Calculated properties

PBEsol predicts that zirconium niobium ruthenium silicide (Zr2NbRu3Si3) (No. 38) has a cell volume per atom of 15 Å^3/atom.

r²SCAN+rVV10 gives BaHfTi2O7 (Imma) (at 12 GPa) a reciprocal of the direction-averaged inverse hole effective mass of 0.766 mₑ.

SevenNet-0 (machine-learned potential) predicts that lanthanum copper indium oxide (LaCu2InO4) (No. 12) (+2% biaxial strain in the (001) plane) has a cell volume per atom of 17 Å^3/atom.

PBE predicts that L10 PdFe (P4/mmm) (remark: without LO-TO splitting) has a maximum zone-center phonon frequency (no LO-TO splitting) of 234 cm-1.

r2SCAN predicts that K2LiSbI6 (No. 225) has a D_calc of 3.827 g/cm³, a mean nearest-neighbor separation of 3.203 angstrom, a unit-cell edge length a of 11.89 angstrom and an average K-site bond length (12 nearest neighbors) of 4.204 angstrom.

In the lab, MgSiO3 (Pnma) shows a density of 4.108 g/cm³ (orthorhombic perovskite) and a = 4.932, b = 6.899, c = 4.775 Å (diffraction, on the paper's own axes). PBEsol gives bridgmanite (MgSiO3) a D_calc of 4.072 g/cm³, a mean nearest-neighbor separation of 1.839 angstrom, a unit-cell edge length a of 4.944 angstrom, a b of 6.917 angstrom, a lattice parameter c of 4.789 angstrom and a closest interatomic contact involving magnesium of 2.020 angstrom.

PBEsol gives AlB5N3Sb3 (C2) (remark: doubtful: it includes the strain energy of another functional's geometry) a formation enthalpy of 0.1 eV atom⁻¹.

In experiments on GaP (P63mc), the band gap is 2.19 eV (nanostructure, film, 10 K, photoluminescence excitation). PBE0@PBE predicts that hexagonal GaP (+0.8% biaxial strain in the (10-10) plane) has a theoretical band gap of 2.7 eV.

PBE gives lanthanum lutetium aluminum oxide (LaLuAl2O6) (No. 121) (+2% uniaxial strain along [110]) an electron effective mass m* of 0.76 mₑ.

HSE06 predicts that MnGaTe2I (P2/m) has a maximum site-projected spin moment of 4.501 μB.

LDA gives MgPbZnS3 (Imm2) a reciprocal of the direction-averaged inverse hole effective mass of 0.319 mₑ.

CHGNet 0.3.0 (machine-learned potential) predicts that Bi2RuFeO6 (R3) (+1.6% uniaxial strain along [0001]) has a cell volume per atom of 13 Å^3/atom.

PW91 predicts that calcium lead sulfide (Ca3PbS) (No. 221) (at 1 GPa) (remark: doubtful: differences from other cells or methods may come from unequal k-meshes, smearings or other settings) has an isotropic shear modulus μ (Hill approximation) of 28.45 GPa, a polycrystalline Young's modulus (Hill) of 69.50 GPa, a C11 of 101.4 GPa, a C12 of 11.69 GPa, a C44 of 20.80 GPa and a Poisson's ratio (Voigt–Reuss–Hill average) of 0.222.

r²SCAN+rVV10 predicts that a sheet of WReS3Se (remark: doubtful) has a work function φ of 4.5 eV.

PBEsol gives HfGeSi4N8 (No. 6) (+2.25% uniaxial strain along [010]) a strain energy per atom of 6.746 meV/atom and a uniaxial stress (tension positive) of 8.157 GPa.

LDA predicts that magnesium zinc gallium oxide (MgZnGa4O8) (No. 216) has an electron effective mass m* of 0.24 mₑ.

PBEsol predicts that Li2ScTaRh4 (R-3m) has an electronic density of states near the Fermi level (within about 0.2 eV) of 0.460 states/eV per atom.

MACE-MPA-0+D3(BJ) (machine-learned potential) gives rubidium aluminum hydride (RbAlH4) (No. 119) a formation enthalpy of -0.2 eV atom⁻¹.

vdW-DF-cx predicts that titanium bismuth ruthenium oxide (TiBiRu2O6) (No. 146) (+3% biaxial strain in the (11-20) plane, other dimensions held) has an electronic density of states near the Fermi level (within about 0.2 eV) of 0.557 states/eV per atom, a DOS spin polarization near EF of -61.89 % and a maximum site-projected spin moment of 0.501 μB.

LAK gives tin silicide (Sn2Si3) (No. 44) (on the lattice of Ge2Si3) an electronic density of states near the Fermi level (within about 0.2 eV) of 0.066 states/eV per atom.

PBEsol gives intermetallic MnRu6Al (No. 123) a net magnetization of 0.1 μB per atom.

As measured, unstrained SrTiO3 (Pm-3m) has a volume of 11.91 Å³/atom (diffraction). PBE predicts that cubic SrTiO3 (No. 221) (+1.5% biaxial strain in the (001) plane) has a cell volume per atom of 13 Å^3/atom.

PBE predicts that zinc hafnium tin nitride (Zn2HfSnN4) (No. 7) (+1.5% uniaxial strain along [010], other dimensions held) (remark: doubtful) has a reciprocal of the direction-averaged inverse hole effective mass of 1.496 mₑ.

GLLB-SC gives MgGeO2 (P4mm) (at 3 GPa) an electron effective mass m* of 0.50 mₑ.